Crystal & Space group & Functional & V/N [Å³/atom] & lab value \\
\hline
orthorhombic Ca8Zn6CdIn & #65 & PET-MAD-S 1.6 (machine-learned potential) & 25.4 & - \\
cubic IrS2 (iridium disulfide) & #205 & DFT (PBEsol) & 15.2 & IrS2 (Pnma): volume = 16.54 Å³/atom (diffraction) \\
tetragonal Ga2S2Se & #109 & DFT (r2SCAN) & 24.9 & - \\
TiTa2Mo6 & P-31m & TM & 16.1 & - \\
hexagonal IrZn2Ge & #194 & LDA+SOC & 14.8 & - \\
orthorhombic Hf4Zr2GaSb2 & #38 & DFT (PBEsol) & 20.8 & - \\
Ba2Cu2TeSe2 & P-1 & DFT (r2SCAN) & 28.7 & - \\
Sr2Pd2CuGe3 & Pm & DFT (r2SCAN) & 20.9 & - \\
monoclinic Nb4Mo8Ir3Rh & #8 & PET-MAD-S 1.6 (machine-learned potential) & 15.9 & - \\
monoclinic In4Al4N2As3P3 & #8 & DFT (PBEsol) & 20.7 & - \\
monoclinic Li2NbO3 & #12 & r²SCAN+D3(BJ)-ATM & 9.4 & - \\
CdZn3Se4 & I-42m & Stillinger-Weber (force field) & 23.9 & - \\
cubic Pt (platinum) & #225 & OFR2 & 15.1 & volume = 15.08 Å³/atom (diffraction) \\
orthorhombic La3ScO6 & #38 & hybrid DFT (HSE06) & 15.6 & - \\
InGaSb2 & Pmc21 & PET-MAD-S 1.6 (machine-learned potential) & 31.9 & - \\
rhombohedral ZnGaAsS & #160 & hybrid DFT (HSE06) & 21.6 & - \\
monoclinic SrY2Ni4Ga2 & #12 & DFT (PBEsol) & 18.1 & - \\
RhSn4 & P4/nbm & DFT (PBEsol) & 22.7 & - \\
Y5ScGa2O2 & Amm2 & MACE-MPA-0 (machine-learned potential) & 20.5 & - \\
χ-Fe5C2 & - & DFT (PBEsol) & 8.8 & - \\
tetragonal Sr2AgCuO4 & #123 & SevenNet-0 (machine-learned potential) & 14.5 & - \\
orthorhombic Zr3AlO & #63 & DFT (r2SCAN) & 17.2 & - \\
orthorhombic TiWAg3Al3 & #47 & PET-OMAD-S (machine-learned potential) & 16.0 & - \\
CrB-type YGe & Cmcm & DFT (r2SCAN) & 22.7 & - \\